Simulation summary

According to HSE06, Ag1 Sb1 Sr1 [P6_3/mmc] has a calculated smallest direct gap of 0.88 eV, a density of 6.12 g/cm3 and a decomposition energy (negative if stable) of -125 meV atom⁻¹. At the HSE06 level, Ba1 Cd1 Na2 P2 [Pmc2_1] shows a calculated smallest direct gap of 0.89 eV. At the HSE06 level, Dy1 Lu1 S3 [R3] (remark: 4f levels left out) shows a calculated smallest direct gap of 3.50 eV. At the HSE06 level, Ag1 I1 [P-3m1] shows a calculated smallest direct gap of 2.56 eV. Measurements on Ag1 I1 (P63mc) find a band gap of 2.8 eV.